Computed values

## magnesium silver tin selenide MgAg2SnSe4 (I-42m)
LAK results
theoretical minimum direct energy gap: 0.766 eV

## Y-Cu-Au compound YCuAu2 (I4/mmm)
DFT (PBEsol) results
formation energy per atom: -0.50 eV atom⁻¹

## Au-In compound AuIn2 (P4/mmm), constrained to the PdIn2 lattice
hybrid DFT (HSE06) results
theoretical band-gap energy: 0.00 eV
lab value: unstrained AuIn2 (Fm-3m): band gap = 0 eV (a metal, no gap)

## Mg-Hf-Pd compound MgHfPd2 (Cmmm)
hybrid DFT (HSE06) results
cell volume per atom: 17.6 A^3/atom

## Ta-Ru-Al-Zn compound Ta2Ru6Al3Zn (I4mm)
DFT (PBEsol) results
cell volume per atom: 14.0 A^3/atom

## wurtzite CdS (P63mc), +3% uniaxial strain along [0001]
DFT (r2SCAN) results
mean ε_trans: -0.963 %

## Ga4GeAs2Se (I-42m)
DFT-LDA results
theoretical band-gap energy: 0.18 eV

## Cs2Al2As2S (C2/m), P = 8 GPa
DFT (r2SCAN) results
remark: without LO-TO splitting
maximum zone-center phonon frequency (no LO-TO splitting): 502 1/cm